At the DFT (LDA) level, AsGaHK (P3m1) shows a CBM effective mass of 0.08 m0.
According to HSE12+SOC, MoRh2Zn (P4/mmm) (remark: without LO-TO splitting) has a highest optical phonon frequency at Γ of 253 cm^-1.
According to PET-OMAD-S (machine-learned potential), Al4CaIrSi2 (P4/mmm) has a Voigt–Reuss–Hill shear modulus of 49.21 GPa, a modulus of elasticity (Hill average) of 124.8 GPa, a C11 of 150.6 GPa, a C12 of 51.87 GPa, a C13 of 59.73 GPa and a C33 of 163.9 GPa.
According to DFT-HSE06, GaInPt10 (C2/m) has a density of states N(E) averaged over approximately EF ± 0.4 eV of 0.628 states/eV per atom and a mixing energy relative to Pt5In and Pt5Ga in the Cmmm structure of 7.649 meV atom⁻¹.
At the PET-OMat-S (machine-learned potential) level, GaInLa2O6 (R-3) shows a volume per atom of 13.3 Å3/atom.
According to DFT-r2SCAN, Cl4Cs2I2Te (I4/mmm) (at 4.5 GPa) has a lowest Γ-point phonon frequency excluding acoustic modes (imaginary reported as negative) of 32.84 cm^-1, a relative permittivity εr (electronic contribution, averaged over directions) of 5.071 and a directionally averaged long-wavelength refractive index of 2.252.
According to r2SCAN+D3(BJ), HfPt3S3Se5 (Pm) has a formation enthalpy of -0.73 eV/atom.
According to r2SCAN+rVV10, S2Se4Sn3 (P-3m1) (biaxial ε∥ = +4.5%, (0001) plane) has a theoretical VBM–CBM gap of 0.54 eV.
Experimentally, CoTe2 (Pnnm) has a formation enthalpy of -19.5 kcal/mol (measured at 603-723 K, corrected to 298 K with estimated heat capacity change, emf cell). At the OFR2 level, CoTe2 (Pa-3) (remark: doubtful: it includes the strain energy of another functional's geometry) shows a formation enthalpy of -0.21 eV/atom.
According to DFT-PBEsol, HfTi3 (P4/mmm) (remark: doubtful) has a resistivity ρ at 300 K of 45.6 μΩ cm.
According to DFT-r2SCAN, InLuO2Y (I4mm) has a theoretical VBM–CBM gap of 0.00 eV.
According to DFT (LDA), MnTe2 (P6_3/mmc) (remark: not the ground state) has a lowest Γ-point phonon frequency excluding acoustic modes (imaginary reported as negative) of 29.17 cm^-1.
In the lab, unstrained N4Si3 (amorphous) shows an electronic permittivity of 3.8 and a refractive index of 2 (transparent range). According to DFT-r2SCAN, spinel N4Si3 (under +1.8% shear between [001] and [110]) has a lowest Γ-point phonon frequency excluding acoustic modes (imaginary reported as negative) of 316.6 cm^-1, a relative permittivity εr (electronic contribution, averaged over directions) of 4.907 and a directionally averaged long-wavelength refractive index of 2.215.
Experimentally, H2O4S (C2/c) has a = 8.181, b = 4.696, c = 8.563 Å (113 K, diffraction, on the paper's own axes). According to r2SCAN+D3(BJ), H2O4S (C2/c) (at 6 GPa) (remark: doubtful) has a lattice parameter c of 8.288 angstrom and a volume strain εV of -18.21 %.
According to mBEEF, Al2CaMgPt2 (P-3m1) has a volume per atom of 19.0 Å3/atom.
At the PET-MAD-S 1.6+D3(BJ) (machine-learned potential) level, Bi4P2Se3 (P-3m1) shows a bulk modulus K of 44 GPa.
According to DFT-HSE06, InNi3Zn2 (R-3m) (remark: doubtful: it includes the strain energy of another functional's geometry) has a formation enthalpy of 0.06 eV/atom.
According to PET-OMat-S (machine-learned potential), Mg5O6Zn (P-6m2) (at 2 GPa) has an average lattice thermal conductivity at 300 K of 28.23 W/m·K, a phonon thermal conductivity κph in the plane normal to c at 300 K of 26.19 W/m·K, a phonon thermal conductivity along the c-axis at 300 K of 32.32 W/m·K and a mean phonon thermal conductivity κph at 300 K, excluding phonon-isotope scattering of 29.41 W/m·K.
According to BLYP, AlHfO6Ta (P4_2nm) (in the ScHfTaO6 lattice) has a theoretical lowest direct band-gap energy E_dir of 2.812 eV.
According to DD-r2SCANH, AsCaClMg (R-3m) has a theoretical VBM–CBM gap of 3.47 eV.
In experiments on CaO4W (I41/a) at ambient pressure, the highest zone-centre phonon is 911 cm⁻¹ (room-temperature Raman scattering). According to PET-OMat-S (machine-learned potential), scheelite-type CaO4W (at 6 GPa) (remark: without LO-TO splitting) has a highest optical phonon frequency at Γ of 870 cm^-1.
According to r2SCAN50, CdCu2S4Ti (I-42m) has a theoretical VBM–CBM gap of 4.56 eV.
According to DFT-PBEsol, Mg3NZn (Pm-3m) has a resistivity ρ at 300 K of 22.3 μΩ cm.
According to HISS, Ga5RhSc (P4/mmm) has a density of states N(E) averaged over approximately EF ± 0.2 eV of 0.216 states/eV per atom.
According to MACE-MPA-0 (machine-learned potential), Na4SSe3 (P3m1) has a lowest Γ-point phonon frequency excluding acoustic modes (imaginary reported as negative) of 37.26 cm^-1.
According to DFT-PBEsol, NaHgBiBr3Cl3 (P1) has a Debye temperature derived from elastic moduli of 106.4 K.
At the DFT-PBEsol level, CaN2Sn (P4/nmm) (remark: doubtful) shows a hole conductivity effective mass (directional harmonic mean) of 0.648 m0.
At the r2SCAN+D3(BJ)+SOC level, RbTaSI4 (C2) shows a hole conductivity effective mass (directional harmonic mean) of 1.224 m0.
At the DFT-PBEsol level, AlAs4Ga4N (R3m) (remark: without LO-TO splitting) shows a highest optical phonon frequency at Γ of 676 cm^-1.
At the B3LYP level, CdO6TeTi (P312) shows a theoretical lowest direct band-gap energy E_dir of 4.355 eV, a Voigt–Reuss–Hill shear modulus of 47.08 GPa, a modulus of elasticity (Hill average) of 124.7 GPa, a C11 of 259.4 GPa, a C12 of 133.4 GPa and a C13 of 62.15 GPa.
At the DFT-PBEsol level, N4Ta3Ti3 (P4mm) shows a density of states N(E) averaged over approximately EF ± 0.2 eV of 0.481 states/eV per atom, a Voigt–Reuss–Hill shear modulus of 127.6 GPa, a modulus of elasticity (Hill average) of 330.4 GPa, a C11 of 471.3 GPa, a C12 of 230.2 GPa and a C13 of 169.7 GPa.
According to AFQMC, BeAl2SiAs4 (I-42m) has a cohesive energy of the solid of 3.838 eV/atom.